Computed values

r²SCAN+SOC run on IrLa4Ru(010) surface (space group #65), 14.2 Å thick film finished: density of electronic states g(E) within roughly 0.2 eV on either side of the Fermi level = 0.745 states/eV per atom
MACE-MPA-0 (machine-learned potential) run on NiAu4Ag (space group P4/mmm) finished: average volume per atom = 16.8 Å3/atom
PBEsol run on Ba3Fe2O9Sr (space group #164), neutral vacant Fe site, calculated in a cell of 45 atoms (remark: not the ground state) finished: calculated width of the largest electronic gap close to E_F = 0.620 eV, calculated E_LUMO − E_HOMO = 0.000 eV
PBEsol run on Br5Na2Tl3 (space group #12) (remark: doubtful) finished: electron band mass = 0.45 m_e
r2SCAN run on CoNiSnY2 (space group #6) finished: density of electronic states g(E) within roughly 0.4 eV on either side of the Fermi level = 0.825 states/eV per atom, ΔH_mix relative to Y2Ni2Sn (Cmmm) and Y2Co2Sn (Cmmm) = 68.97 meV/atom
MS0 run on Ti2Nb5Mo (space group I4/mmm), W substituting for Nb (14-fold site), 1 in 20 finished: density of electronic states g(E) within roughly 0.4 eV on either side of the Fermi level = 1.387 states/eV per atom
PBEsol run on LaLuO3 (space group #194) finished: Debye temperature derived from elastic moduli = 373.4 K
HSE06 run on As2BiSc4 (space group #11), Sb on the Bi site, substitution level 1/4 finished: energy of substitution = -0.52 eV
HISS run on In2PSb (space group P-3m1) finished: density of electronic states g(E) within roughly 0.4 eV on either side of the Fermi level = 0.314 states/eV per atom
r²SCAN+rVV10 run on Au2InSr (space group #166), Pb on the In site, substitution level 1/8 finished: energy of substitution = 0.52 eV
TASK run on Ba3SSe2 (space group #164), neutral vacant Se site, calculated in a cell of 24 atoms finished: total magnetization of the cell = 0.000 μ_B, largest atomic spin magnetic moment = 0.000 μ_B
r2SCAN run on wurtzite-stannite Ag2GeS4Zn(110) surface, 10.2 Å thick film finished: CBM depth below vacuum = 3.91 eV
LDA run on C2CsPtRb(11-20) surface (space group #156), 5.5 Å thick film (remark: doubtful: it includes the strain energy of another functional's geometry) finished: E_surf = 0.24 J/m^2
vdW-DF3-opt1 run on AuCdRbS2(001) surface (space group #54), 3.5 Å thick film finished: calculated direct gap E_g,dir = 1.692 eV
LDA run on FeO5PZn (space group #2), Sb on the P site, substitution level 1/4 (remark: doubtful: it includes the strain energy of another functional's geometry) finished: energy of substitution = 5.40 eV
LDA run on AgK4Li3Se4 (space group #121) finished: calculated energy band gap = 1.87 eV
PBEsol run on CuHoPb (space group #186) finished: magnetic moment = 1.22 μB/atom
r2SCAN run on Rh2SnY3, (101) thin film, around 10 Å in thickness, indices relative to the ordered structure's axes, outermost Rh exchanged for Ir finished: density of electronic states g(E) within roughly 0.2 eV on either side of the Fermi level = 0.597 states/eV per atom
mBEEF run on C15 Cr2Ti, Sn on the Ti site, substitution level 1/8 finished: density of electronic states g(E) within roughly 0.4 eV on either side of the Fermi level = 0.678 states/eV per atom
HSE06 run on C2GaSnZr4 (space group #187) finished: calculated energy band gap = 0.00 eV
PBEsol run on Hf2CSe (space group R3m), Zr substituting for Hf (site 1 of 2), 1 in 14 finished: density of electronic states g(E) within roughly 0.4 eV on either side of the Fermi level = 0.167 states/eV per atom
TASK run on O4Pb3 (space group #55), Cd on the Pb site (site 2 of 2), substitution level 1/12 finished: calculated width of the largest electronic gap close to E_F = 1.977 eV, calculated E_LUMO − E_HOMO = 1.977 eV [experiment: undoped O4Pb3 (P42/mbc): band gap = 2.1 eV (powder, optical)]
mBEEF run on Cu3Sn (space group P63/mmc), Y substituting for Sn, 1 in 6 finished: density of electronic states g(E) within roughly 0.4 eV on either side of the Fermi level = 0.285 states/eV per atom
r²SCAN+SOC run on Ta3NbC (space group P-1), neutral Ta vacancy (site 1 of 3), 30-atom cell, from the pure elements (remark: doubtful: it includes the strain energy of another functional's geometry) finished: E_form = 3.49 eV